We ran MS-PBEl on SbGa3N2As2 (P3m1) and found that its electronic DOS in a window of about ±0.2 eV centered on the Fermi energy is 0.224 states/eV per atom.
When ZnRuGa (Cmcm) is calculated with HSEsol, the electronic DOS in a window of about ±0.2 eV centered on the Fermi energy is 0.291 states/eV per atom.
When CaTi2Cu3 (P4/mmm) is calculated with HSE06, the electronic DOS in a window of about ±0.2 eV centered on the Fermi energy is 0.449 states/eV per atom, the degree of spin polarisation around EF is -22.44 % and the largest local spin magnetic moment μ_spin is 0.915 μB.
We ran r²SCAN on Zr3Ga (Pmmn) and found that its electronic DOS in a window of about ±0.2 eV centered on the Fermi energy is 0.838 states/eV per atom.
We ran LDA on Sr2PdZn (R3m) and found that its electronic DOS in a window of about ±0.2 eV centered on the Fermi energy is 0.526 states/eV per atom.
When Zr5TaIr2 (P-4m2) is calculated with TM, the electronic DOS in a window of about ±0.2 eV centered on the Fermi energy is 1.108 states/eV per atom.
When LaRh2Si2N (I4/mmm) is calculated with OFR2, the electronic DOS in a window of about ±0.2 eV centered on the Fermi energy is 0.363 states/eV per atom.
In the lab, In (I4/mmm) shows a plasma energy of 10.9 eV (unrestricted Drude plus two-Lorentz fit). We ran vdW-DF-C09 on indium (In) (R-3m) and found that its electronic DOS in a window of about ±0.2 eV centered on the Fermi energy is 0.523 states/eV per atom, its direction-averaged Drude plasma frequency is 9.427 eV, its free-carrier plasma energy in the ab plane is 9.162 eV, its c-axis unscreened plasma energy is 9.934 eV, its ρ × λ (directional average) is 7.972 10⁻¹⁶ Ω m² and its ρ0λ within the basal plane is 8.329 10⁻¹⁶ Ω m².
We ran r²SCAN on V2TiSiC4 (P3m1) (uniaxially strained by +0.75% along [0001]) and found that its electronic DOS in a window of about ±0.2 eV centered on the Fermi energy is 0.475 states/eV per atom, its energy relative to the unstrained structure is 0.569 meV/atom and its σ_uniaxial (tensile > 0) is 1.956 GPa.
When Cu2Ga3 (P-3m1) (uniaxially strained by +0.75% along [0001]) is calculated with PBEsol, the electronic DOS in a window of about ±0.2 eV centered on the Fermi energy is 0.376 states/eV per atom, the energy relative to the unstrained structure is 0.400 meV/atom and the σ_uniaxial (tensile > 0) is 0.962 GPa.
When Sn3S2Se2Te2 (P3m1) is calculated with r2SCAN+D3(BJ), the electronic DOS in a window of about ±0.2 eV centered on the Fermi energy is 0.208 states/eV per atom.
When hafnium monoxide (HfO) (P-62m) is calculated with PBEsol, the electronic DOS in a window of about ±0.2 eV centered on the Fermi energy is 0.033 states/eV per atom.
When Sr2HfAlO6 (Fm-3m) is calculated with HISS, the electronic DOS in a window of about ±0.2 eV centered on the Fermi energy is 0.386 states/eV per atom.
We ran r2SCAN+SOC on La2ScSi2 (Immm) and found that its electronic DOS in a window of about ±0.2 eV centered on the Fermi energy is 0.918 states/eV per atom.
We ran r²SCAN on BaMgCu2 (R-3m) (in the unit cell of BaMgAu2) and found that its electronic DOS in a window of about ±0.2 eV centered on the Fermi energy is 0.538 states/eV per atom, its Fermi-surface average of vF is 5.749 10⁵ m/s, its direction-averaged Drude plasma frequency is 4.708 eV, its free-carrier plasma energy in the ab plane is 5.253 eV, its c-axis unscreened plasma energy is 3.365 eV and its ρ × λ (directional average) is 15.46 10⁻¹⁶ Ω m².
We ran HSE06 on YbNi4Cd (F-43m) and found that its electronic DOS in a window of about ±0.2 eV centered on the Fermi energy is 0.556 states/eV per atom.
When HfPdCuIn (F-43m) (under biaxial strain of +3% in the (110) plane) is calculated with LDA (VWN), the electronic DOS in a window of about ±0.2 eV centered on the Fermi energy is 0.419 states/eV per atom and the Fermi-surface average of vF is 4.947 10⁵ m/s.
When Hf2CuPd (Fm-3m) is calculated with HSE06, the electronic DOS in a window of about ±0.2 eV centered on the Fermi energy is 0.829 states/eV per atom and the Fermi-surface average of vF is 4.279 10⁵ m/s.
When Ta2Nb2C3 (R3m) is calculated with LDA, the electronic DOS in a window of about ±0.2 eV centered on the Fermi energy is 0.393 states/eV per atom.
When ScTaP2 (P4/mmm) is calculated with r2SCAN+SOC, the electronic DOS in a window of about ±0.2 eV centered on the Fermi energy is 0.480 states/eV per atom and the Fermi-surface average of vF is 6.941 10⁵ m/s.
When La3YBi4 (Cmmm) (+2.25% shear deformation between [100] and [001]) is calculated with HSE06, the electronic DOS in a window of about ±0.2 eV centered on the Fermi energy is 0.084 states/eV per atom, the energy relative to the unstrained structure is 3.107 meV/atom and the shear stress is 1.259 GPa.
We ran PBEsol on barium iron tantalate (Ba2FeTaO6) (Fm-3m) (in the unit cell of Ba2AlTaO6) and found that its electronic DOS in a window of about ±0.2 eV centered on the Fermi energy is 0.205 states/eV per atom, its degree of spin polarisation around EF is 11.03 % and its largest local spin magnetic moment μ_spin is 3.781 μB.
As measured, Fe0.5Ni0.5 (alloy, Fm-3m) has an ordered moment of 2.54 μB (single crystal, for Fe, 300 K, disordered, neutron scattering). When L10 NiFe (P4/mmm) is calculated with TPSS, the electronic DOS in a window of about ±0.2 eV centered on the Fermi energy is 0.603 states/eV per atom, the Fermi-surface average of vF is 4.757 10⁵ m/s, the degree of spin polarisation around EF is -43.35 % and the largest local spin magnetic moment μ_spin is 2.633 μB.
When ordered Cu3Sn0.5Ge0.5 (P-6m2) is calculated with r2SCAN+SOC, the electronic DOS in a window of about ±0.2 eV centered on the Fermi energy is 0.261 states/eV per atom.